We ran PBE on scheelite-type sodium lanthanum double tungstate (No. 82) (ε = +3% along [001], all other strain components zero) and found that its orientationally averaged effective hole mass (harmonic average) is 2.660 mₑ, its strain energy E_s is 2.766 meV atom⁻¹ and its tension-positive uniaxial stress is 2.642 GPa.
When monoclinic Bi2Sb2Se3Te3 (No. 8) (ε_[010] = -1%, uniaxial) is calculated with PBE+D3(BJ), the lattice parameter a is 19.68 Å, the b-axis lattice constant is 4.168 Å, the c-axis lattice parameter is 7.311 Å, the ρ_calc is 7.142 g/cc, the average nearest-neighbor distance is 2.920 Å and the minimum first-shell distance around Se is 2.793 Å.
We ran SevenNet-l3i5 (machine-learned potential) on orthorhombic Hg5S2Se2Te (No. 44) and found that its lowest ω_opt(Γ) (< 0 if imaginary) is 18.29 cm⁻¹.
When perovskite strontium cobaltate is calculated with PBEsol, the lattice parameter a is 3.774 Å, the ρ_calc is 6.008 g/cc and the average nearest-neighbor distance is 2.044 Å. In experiments on it, a = 3.855 Å (cubic perovskite) and the density is 5.605 g/cm³ (perovskite, from unit-cell volume).
We ran rev-vdW-DF2 on As3Al3N4Sb2 (P3m1) and found that its atomic volume is 16.3 Å³ per atom.
When tetragonal LiMnAs (No. 129) (biaxial ε_∥ = -0.5%, (001) plane) is calculated with PBE, the net spin moment is 0.00 μ_B/atom.
We ran HSE06@PBE on beta-quartz silicon(IV) oxide (ε_[1-100] = -2.4%, uniaxial) and found that its calculated smallest valence-to-conduction band gap at the same k-point is 7.585 eV. Measurements on unstrained SiO2 (P42/mnm) find an optical gap of 8.75 eV (single crystal, 290 K, optical absorption threshold).
We ran PET-OMat-S (machine-learned potential) on orthorhombic NaZnHCl2 (No. 47) (remark: without LO-TO splitting) and found that its highest-frequency Γ mode without LO–TO splitting is 1471 cm⁻¹.
We ran r2SCAN+D3(BJ) on trigonal Zr2NbC3 (No. 164) and found that its atomic volume is 12.3 Å³ per atom.
When cubic La2ScGaO6 (No. 225) is calculated with MACE-MPA-0 (machine-learned potential) (remark: without LO-TO splitting), the highest-frequency Γ mode without LO–TO splitting is 777 cm⁻¹.
We ran B3PW91 on rock-salt BaTe (Fm-3m) (-4.5% uniaxial strain along [111], other dimensions held) and found that its calculated smallest valence-to-conduction band gap at the same k-point is 2.810 eV.
When tetragonal lanthanum orthotantalate (No. 115) is calculated with PBEsol, the atomic volume is 12.3 Å³ per atom. Experiment gives LaTaO4 (Cmc21) a volume of 13.63 Å³/atom (diffraction).
When Li2CuBi (Fm-3m) (at 4 GPa) is calculated with PBEsol, the lattice parameter a is 6.250 Å, the ρ_calc is 7.791 g/cc, the average nearest-neighbor distance is 2.706 Å, the minimum first-shell distance around Li is 2.706 Å, the longest Li bond length in the first coordination shell is 2.706 Å and the relative change in volume ΔV/V_0 is -7.102 %.
We ran rev-vdW-DF2 on monoclinic As2SiWO8 (No. 6) and found that its atomic volume is 14.8 Å³ per atom.
We ran LDA on cubic HfZr3S8 (No. 215) and found that its calculated smallest valence-to-conduction band gap at the same k-point is 0.811 eV.
When monoclinic Hf3Zr3N4O6 (No. 8) (shear strain of +1.5% between the [001] and [100] directions) is calculated with PBEsol, the electron band mass is 1.00 mₑ.
When rhombohedral La2PbTiO6 (No. 148) (biaxial ε_∥ = +1.2%, (0001) plane) is calculated with MACE-MPA-0+D3(BJ) (machine-learned potential), the strain energy E_s is 4.186 meV atom⁻¹ and the mean biaxial stress (tension positive) is 3.692 GPa.
When a sheet of titanium disulphide (in the ZrS2 lattice) is calculated with PET-OMAD-S (machine-learned potential) (remark: without LO-TO splitting), the highest-frequency Γ mode without LO–TO splitting is 315 cm⁻¹.
When rhombohedral Hf3Si3N8 (No. 146) is calculated with PET-OMAD-S (machine-learned potential), the elastic tensor component C44 is 86.13 GPa, the Voigt-Reuss-Hill Poisson ratio ν_VRH is 0.300, the aggregate compressional wave velocity V_P is 5.837 km/s, the isotropic aggregate V_S is 3.122 km/s and the θ_D from elastic constants is 459.2 K.
We ran SevenNet-l3i5 (machine-learned potential) on Ba2ZrHfO6 (P4/mmm) and found that its atomic volume is 15.1 Å³ per atom.
When monoclinic SnGe3Se4 (No. 6) is calculated with LDA, the electron band mass is 0.21 mₑ.
We ran PBE0@PBE on tetragonal Cs2SnGeCl6 (No. 83) and found that its calculated electronic band gap is 1.88 eV.
When hexagonal YGa2 (No. 191) is calculated with PBE, the N(E_F) is 0.413 states/eV per atom and the average band velocity magnitude at E_F is 6.379 10⁵ m/s.
When CaBe2Ge2-type SrPt2As2 (ε_[100] = -1.5%, uniaxial) is calculated with PBE, the atomic volume is 20.5 Å³ per atom.
When monoclinic MoSi3C4 (No. 8) (ε_[001] = -3%, uniaxial) is calculated with PBE, the longest C bond length in the first coordination shell is 2.123 Å and the average Poisson strain is 0.742 %.
When orthorhombic Sn2GeSiO8 (No. 65) (biaxial ε_∥ = -1%, (010) plane) is calculated with MACE-MPA-0 (machine-learned potential), the atomic volume is 10.5 Å³ per atom.
When hexagonal CdHgPF (No. 187) is calculated with revTPSS, the calculated electronic band gap is 0.00 eV.
When orthorhombic Hg2PbSnS4 (No. 65) is calculated with LDA, the E_form is -0.36 eV atom⁻¹.
When trigonal SrCdSnH2 (No. 156) is calculated with HSEsol (remark: doubtful: the step to a band edge, which was taken from another method's bands, may not hold here), the calculated electronic band gap is 0.00 eV.
When orthorhombic TaNb3C4 (No. 44) is calculated with MACE-MPA-0 (machine-learned potential) (remark: without LO-TO splitting), the highest-frequency Γ mode without LO–TO splitting is 524 cm⁻¹.
We ran MACE-MPA-0 (machine-learned potential) on tetragonal IrAl2 (No. 123) (ε = +1.5% along [110], all other strain components zero) (remark: without LO-TO splitting) and found that its highest-frequency Γ mode without LO–TO splitting is 347 cm⁻¹.
When tetragonal PbTiO3 (P4mm) (+1.6% biaxial strain in the (110) plane, other dimensions held) is calculated with PBE+U (remark: doubtful), the electron band mass is 1.05 mₑ.